Computed values

Cu4TiTe3S (Cm) by DFT (PBEsol) => mean atomic volume 21.2 Å³/atom
trigonal GeTe (P3m1) by SCAN+rVV10 => mean atomic volume 30.2 Å³/atom; vs experimental value: GeTe (Fm-3m): volume = 26.81 Å³/atom (diffraction)
tetragonal HfZrO₄ (P-4m2), 1 + 1 superlattice by DFT (r2SCAN) => mean atomic volume 11.2 Å³/atom
monoclinic Ba₄O₃F₂ (C2/m) by DFT (PBEsol) => mean atomic volume 22.8 Å³/atom
tetragonal Sr₂Mn₂OSe₂F₂ (I4/mmm), at 12 GPa by hybrid DFT (HSE06) => mean atomic volume 15.8 Å³/atom
orthorhombic Pb₃S₄ (Pbam) by DFT (PBEsol) => mean atomic volume 25.4 Å³/atom
tetragonal Pd₅ZnSe (P4/mmm) by DFT (r2SCAN) => mean atomic volume 15.6 Å³/atom
tetragonal Cd₃Pt₄Al (I4/mmm) by DFT (r2SCAN) => mean atomic volume 16.4 Å³/atom
rhombohedral Ir₄Se₃SF₄ (R3m) by r²SCAN+D3(BJ) => mean atomic volume 16.8 Å³/atom
monoclinic YSc₂In₃Te₆ (C2/m) by DFT (PBEsol) => mean atomic volume 30.0 Å³/atom
RuNi (R-3m) by optB86b-vdW => mean atomic volume 12.2 Å³/atom
NiAs-type MgTe (P63/mmc), +0.5% biaxial strain in the (0001) plane by DFT (PBEsol) => mean atomic volume 25.9 Å³/atom; vs experimental value: unstrained MgTe (P63mc): volume = 32.42 Å³/atom (diffraction)